First-principles data

As$_2$B$_3$Sb [I$\bar{4}$m2] (under biaxial strain of -1% in the (001) plane) was studied in GW (G0W0@PBEsol), where its calculated band gap equals 1.22 eV.
Within vdW-DF-cx, Nb$_2$Pd$_3$Ta [P4/mmm] is found to have a calculated band gap of 0.00 eV.
LaYInGe [Amm2] was studied in r2SCAN+SOC, where its calculated band gap equals 0.00 eV.
CaInSe$_2$ [P4/mmm] was studied in HSE06, where its calculated band gap equals 0.00 eV.
In experiments on unstrained SeTa2 (P4/nmm), the band gap is 0 eV (a metal, no gap). SeTa$_2$ [P4/nmm] (under biaxial strain of +3% in the (001) plane) was studied in HISS, where its calculated band gap equals 0.00 eV.
Within LDA, Nb$_5$Ta$_2$ [R$\bar{3}$m] is found to have a calculated band gap of 0.00 eV.
Within DD-RSH-CAM, AsBiCa$_2$Mg [Cmc2$_1$] is found to have a calculated band gap of 1.20 eV.
magnesite (CMgO$_3$) [R$\bar{3}$c] (under biaxial strain of +1.5% in the (0001) plane) was studied in HSE06@PBE, where its calculated band gap equals 7.23 eV.
Experimentally, unstrained CeO2 (Fm-3m) has a band gap of 3.2 eV (bulk). cubic CeO$_2$ (under biaxial strain of +1% in the (001) plane) was studied in HSE06, where its calculated band gap equals 3.41 eV.
Ba$_2$Cl$_2$MnO$_2$ [I4/mmm] was studied in HSE06 (remark: not the ground state), where its calculated band gap equals 1.46 eV.
Within r²SCAN, Na$_7$NbO$_6$ [R3] is found to have a calculated band gap of 3.44 eV.
Within r²SCAN, Cl$_6$CsNa$_2$Rh [R$\bar{3}$] is found to have a calculated band gap of 2.33 eV.
Within HSE12, chalcopyrite BeP$_2$Si is found to have a calculated band gap of 2.09 eV.
AuBr$_2$Cl$_4$Fr$_2$Sc [I4/mmm] was studied in HSE06, where its calculated band gap equals 3.48 eV.
Within r²SCAN, AuPd [I41/amd] (on the lattice of AuCu) is found to have a calculated band gap of 0.00 eV.
Within HSE06, ordered Si$_{0.5}$Sn$_{0.5}$ [Imm2] is found to have a calculated band gap of 0.41 eV.
Mg8Cu2AlZn [P422] was studied in HISS, where its calculated band gap equals 0.00 eV.
GaInPSb [Pmm2] was studied in evGW@r2SCAN, where its calculated band gap equals 0.66 eV.
Within r2SCANh, BaLi$_4$Sb$_2$ [R$\bar{3}$m] (in the Li$_4$BaAs$_2$ lattice) is found to have a calculated band gap of 0.86 eV.
Within B3LYP, BaCaO4Sr2 [Cmmm] (-2.4% (001) biaxial strain) is found to have a calculated band gap of 4.61 eV.
Within MGGAC, CuPd$_3$W$_2$ [Pmm2] is found to have a calculated band gap of 0.00 eV.
When ZnAl2Se4 (I-4) is measured, the band gap is 3.52 eV (at 13 K, by optical spectroscopy, on a single crystal). ZnAl2Se4 [P-42m] (+0.75% uniaxial strain along [110]) was studied in HSE06, where its calculated band gap equals 3.01 eV.
Within r2SCAN+SOC, Al$_5$Rh$_3$ [P4mm] (in the Ag$_3$Al$_5$ lattice) is found to have a calculated band gap of 0.00 eV.
Within HSE06, BaMg$_3$O$_4$ [Pm$\bar{3}$m] is found to have a calculated band gap of 1.54 eV.
Within PBEsol+D3(BJ), Bi$_2$InTl [I$\bar{4}$2d] is found to have a calculated band gap of 0.00 eV.
Within r2SCAN+rVV10, GaBNAs [P-6m2] (at 2 GPa) (remark: doubtful: the gap is so narrow that the bands may be crossed or inverted) is found to have a calculated band gap of 0.03 eV.
B2PAs [I-42d] (-4.5% uniaxial strain along [110]) was studied in HSE06, where its calculated band gap equals 1.41 eV.
Within AM05, AlBP$_2$ [P3m1] (-2% strain applied along the [11$\bar{2}$0] axis) is found to have a calculated band gap of 0.19 eV.
Within vdW-DF-cx, TiZrMoSi6 [P2] is found to have a calculated band gap of 0.00 eV.
CuAu-ordered GaAlAs2 [P-4m2] was studied in HSE06, where its calculated band gap equals 1.87 eV.
Within TASK, Cd$_2$SeTe$_3$Zn$_2$ [P3m1] is found to have a calculated band gap of 1.41 eV.
Measurements on Mg0.5Zn0.5O (alloy) find a band gap of 4.5 eV (film, metastable solid solution). Within GW (G0W0@PBEsol), ordered Mg$_{0.5}$Zn$_{0.5}$O [P$\bar{4}$m2] is found to have a calculated band gap of 3.73 eV.